[SevenNet-0 (machine-learned potential)] tetragonal TaScSr2O6 (space group P4/mmm): B0 = 149 GPa
[PBEsol] cubic Ir7Zr (space group Fm-3m), +2% uniaxial strain parallel to [110]: atomic volume = 14.8 Å3/atom
[HSE06] Pb2Cd2SnSe5 (space group P-1), at 2 GPa: theoretical bandgap energy = 0.80 eV
[HSE06] P2-NaCoO2 (space group P63/mmc): theoretical bandgap energy = 3.99 eV
[EV93] rhombohedral Ba2SbBr (space group R-3m): electron effective mass = 0.49 m_e
[evGW@r2SCAN] BaCu2TiS4 (space group I222), at 3 GPa: theoretical bandgap energy = 1.94 eV
[LDA] TiCl2 (space group Fmm2) (remark: doubtful): electron effective mass = 0.93 m_e
[SevenNet-l3i5 (machine-learned potential)] orthorhombic HgAg2Yb3Ge3 (space group Ima2): B0 = 57 GPa
[r2SCAN+D3(BJ)] 4Hc-tantalum(IV) selenide, +0.5% isotropic strain within the (0001) plane: εzz (z normal to the (0001) plane) = -0.158 %
[RS-DDH] tetragonal dimercury difluoride (space group I4/mmm): theoretical bandgap energy = 3.00 eV
[rVV10] monoclinic C18H8N4O2 (space group C2/m), at p = 4 GPa: hole effective mass (harmonic mean over directions) = 1.601 m_e
[LDA] trigonal SnBa2Te3 (space group P-3m1): atomic volume = 37.1 Å3/atom
[TM] tetragonal tungsten(IV) oxide (space group I4_1/amd) (remark: doubtful: it includes the strain energy of another functional's geometry): energy relative to the R3m phase = 188.3 meV/atom
[PET-OMat-S (machine-learned potential)] Sc5HfN6 (space group C2/m): heat of formation = -2.01 eV per atom
[r2SCAN+D3(BJ)] orthorhombic IrCrTe (space group Cmcm), at p = 6 GPa: longest Cr bond length in the first coordination shell = 2.732 Å, relative volume change = -8.198 %
[PET-MAD-S 1.6 (machine-learned potential)] AuIn2 (space group Fm-3m), +1.5% uniaxial strain along [111]: strain-induced change in total energy = 0.657 meV/atom, uniaxial normal stress (compression negative) = 0.622 GPa
[PBEsol] orthorhombic CuLuBaS2Te (space group Cmcm): atomic volume = 25.6 Å3/atom
[HSE06] trigonal Co2Cu3Ti5 (space group P3m1): net spin moment = 0.39 μB per atom
[PBEsol] In3Ga4SbAs6 (space group R3m), +2% biaxial strain in the (0001) plane: strain-induced change in total energy = 7.434 meV/atom, mean in-plane stress (negative in compression) = 2.304 GPa
[r2SCAN] orthorhombic GaNi8Gd2Ge (space group Immm): average DOS within approximately ±0.4 eV of the Fermi level = 0.617 states/eV per atom, spin polarization near the Fermi level = 7.08 %, max. atomic spin moment ms = 7.078 Bohr magnetons
[rigid-ion Morse (force field)] SrTiO3 (space group Amm2): energy relative to the P4mm phase = 0.000 meV/atom
[r2SCAN] tetragonal Co5Pt2Fe7 (space group P4/mmm) (remark: doubtful: it includes the strain energy of another functional's geometry): heat of formation = -0.21 eV per atom
[PBEsol] tetragonal AuHf3 (space group P4/mmm): atomic volume = 20.2 Å3/atom
[PBEsol+SOC] trigonal TaVSiC3 (space group P3m1), +1% uniaxial strain parallel to [1-100]: average DOS within approximately ±0.2 eV of the Fermi level = 0.473 states/eV per atom
[rMS-RPBEl] tetragonal Al5RuTi (space group P4/mmm): theoretical bandgap energy = 0.00 eV
[r2SCAN+rVV10] trigonal W2VSe4Te2 (space group P3m1), cell parameters taken from TaW2Se4Te2: average distance from each atom to its closest neighbor = 2.585 Å, average of the 6 shortest interatomic distances from the V site = 2.658 Å
[PET-MAD-S 1.6+D3(BJ) (machine-learned potential)] rhombohedral CBrN (space group R3m) (remark: without LO-TO splitting): ω_max(Γ) = 2185 cm-1; vs experiment: CBrN (Pmmn): highest zone-centre phonon = 2190 cm⁻¹ (polycrystal, 78 K, Raman)
[r2SCAN] BiFeO3 (space group R-3c): theoretical density = 8.635 g cm⁻³, average distance from each atom to its closest neighbor = 2.078 Å, unit-cell parameter a = 5.604 Å, unit cell dimension c = 13.27 Å, average of the 3 shortest interatomic distances from the Bi site = 2.317 Å; vs experiment: BiFeO3 (R3c): density = 8.39 g/cm³ (polycrystal, X-ray)
[PBEsol] KCrSe2 (space group R-3m): theoretical density = 4.555 g cm⁻³, average distance from each atom to its closest neighbor = 2.712 Å, unit-cell parameter a = 3.793 Å, unit cell dimension c = 21.86 Å, average of the 12 shortest interatomic distances from the K site = 3.500 Å; vs experiment: a = 3.801, c = 22.056 Å (single crystal, 100 K, single-crystal X-ray diffraction)
[PBEsol] Zn7CuO8 (space group P4/mmm), +2% biaxial strain in the (110) plane: average DOS within approximately ±0.4 eV of the Fermi level = 0.137 states/eV per atom, spin polarization near the Fermi level = -12.16 %, max. atomic spin moment ms = 0.261 Bohr magnetons, strain-induced change in total energy = 6.752 meV/atom, mean in-plane stress (negative in compression) = 5.548 GPa
[PET-OMAD-S (machine-learned potential)] monoclinic MoTa (space group C2/m): heat of formation = -0.15 eV per atom
[HSE06] hexagonal niobium monoselenide (space group P6_3/mmc): average DOS within approximately ±0.2 eV of the Fermi level = 0.588 states/eV per atom, average electron speed at the Fermi level = 6.462 10⁵ m/s